Calculated properties

VSnS2Se2 (P-3m1) / BEEF-vdW / mean atomic volume: 24.3 Å3/atom
spinel Ga2ZnO4 (Fd-3m, cubic) / GFN1-xTB (tight binding) / mean atomic volume: 11.7 Å3/atom
AlGa2NP2 (Imm2, orthorhombic), -2% (001) biaxial strain / DFT (LDA) / mean atomic volume: 15.9 Å3/atom
W2BaS6 (C2/m, monoclinic) / PET-MAD-S 1.6 (machine-learned potential) / mean atomic volume: 25.4 Å3/atom
K2CsAt3 (P-3m1, trigonal) / DFT-PBEsol / mean atomic volume: 50.4 Å3/atom
H6O2ICl (R3m, rhombohedral) / HSE06+D3 / mean atomic volume: 14.5 Å3/atom
Ag3AsS2Te2 (C2, monoclinic) / HISS / mean atomic volume: 26.6 Å3/atom
Al6AuCa (P4/mmm, tetragonal) / LAK / mean atomic volume: 19.8 Å3/atom
B2 CaTe / vdW-DF3-opt2 / mean atomic volume: 29.3 Å3/atom; vs observed: CaTe (Fm-3m): volume 31.93 Å³/atom (diffraction)
CaO (P63mc, hexagonal) / r²SCAN+rVV10 / mean atomic volume: 16.1 Å3/atom; vs observed: CaO (Fm-3m): volume 13.91 Å³/atom (diffraction)
NiPtSi (P3m1, trigonal), +1.2% uniaxial strain parallel to [1-100] / DFT-PBEsol / mean atomic volume: 13.2 Å3/atom
RhY2Mg (P4/mmm, tetragonal) / DFT-PBEsol / mean atomic volume: 23.3 Å3/atom